Calculated properties

With r2SCAN, we obtain for MnF3 (space group Pm-3m) a largest atomic moment of 3.38 μB, a magnetisation of 0.83 T and a lead of parallel spins over the best other order of 102 meV per magnetic atom. As measured, MnF3 (monoclinic, C2/c) has an ordered moment of 4 μB (for Mn, neutron diffraction). With r2SCAN, we obtain for MnAg7O2 (space group R-3m) a largest atomic moment of 2.91 μB, a magnetisation of 0.00 T, a size of the spin polarisation at Fermi level of 0.0 % and a lead of parallel spins over the best other order of -51 meV per magnetic atom. Calculations on Mn2(CN2)N (space group #166) with r2SCAN yield a largest atomic moment of 3.66 μB, a magnetisation of 0.00 T, a size of the spin polarisation at Fermi level of 0.0 % and a lead of parallel spins over the best other order of -153 meV per magnetic atom. Calculations on Ag2MnF6 (space group P-3m1) with PBE yield a largest atomic moment of 2.40 μB, a magnetisation of 0.00 T and a lead of parallel spins over the best other order of -1 meV per magnetic atom. With r2SCAN, we obtain for Ni3AlO3N (space group #221) a largest atomic moment of 1.45 μB, a magnetisation of 0.00 T and a lead of parallel spins over the best other order of -246 meV per magnetic atom. Calculations on KMnSn3O8 (potassium manganese tin oxide) (space group #8) with r2SCAN+U (remark: the magnetic order is undecided) yield a largest atomic moment of 3.34 μB, a magnetisation of 0.27 T and a lead of parallel spins over the best other order of 0.0 meV per magnetic atom. Calculations on CuF2 (space group Pbca) with r2SCAN yield a largest atomic moment of 0.74 μB, a magnetisation of 0.00 T and a lead of parallel spins over the best other order of -23 meV per magnetic atom. Measurements on CuF2 (monoclinic distorted rutile, P21/c) find an ordered moment of 0.75 μB (for Cu, neutron powder diffraction). With r2SCAN+U, we obtain for CaCoTc2O6 (calcium cobalt technetium oxide) (space group #26) (remark: the magnetic order is undecided) a largest atomic moment of 2.56 μB, a magnetisation of 0.32 T and a lead of parallel spins over the best other order of -172 meV per magnetic atom. Calculations on the Ti-Au-Ga compound TiAuGa (space group #187) with r2SCAN yield a largest atomic moment of 0.55 μB, a magnetisation of 0.00 T, a size of the spin polarisation at Fermi level of 0.0 % and a lead of parallel spins over the best other order of -10 meV per magnetic atom. With PBE, we obtain for the Sc-Hf compound ScHf2 (space group #227) a largest atomic moment of 0.38 μB, a magnetisation of 0.28 T, a size of the spin polarisation at Fermi level of 54 % and a lead of parallel spins over the best other order of 6 meV per magnetic atom. Calculations on NiF3 (space group C2/m) with r2SCAN+U yield a largest atomic moment of 1.63 μB, a magnetisation of 0.19 T and a lead of parallel spins over the best other order of 7 meV per magnetic atom. Calculations on EuGa2H8 (europium gallium hydride) (space group #82) with r2SCAN yield a largest atomic moment of 6.70 μB, a magnetisation of 0.59 T and a lead of parallel spins over the best other order of 1 meV per magnetic atom. Calculations on SrFe2Se4 (strontium iron selenide) (space group #82) with r2SCAN yield a largest atomic moment of 3.49 μB, a magnetisation of 0.00 T and a lead of parallel spins over the best other order of -345 meV per magnetic atom. Calculations on Zr2Nb3Sb3 (space group P63/mcm) with PBE yield a largest atomic moment of 0.06 μB, a magnetisation of 0.02 T, a size of the spin polarisation at Fermi level of 7 % and a lead of parallel spins over the best other order of 1 meV per magnetic atom. With r2SCAN, we obtain for Th2V4O13 (space group I4/mmm) (remark: the magnetic order is undecided) a largest atomic moment of 0.68 μB, a magnetisation of 0.09 T, a size of the spin polarisation at Fermi level of 78 % and a lead of parallel spins over the best other order of 0.0 meV per magnetic atom. Calculations on CoMn2O4 (cobalt manganese oxide) (space group #70) with r2SCAN+U (remark: the magnetic order is undecided) yield a largest atomic moment of 3.33 μB, a magnetisation of 0.00 T and a lead of parallel spins over the best other order of -57 meV per magnetic atom. Experimentally, CoMn2O4 (spinel) has a saturation moment per atom of 0.014 μB (4 K).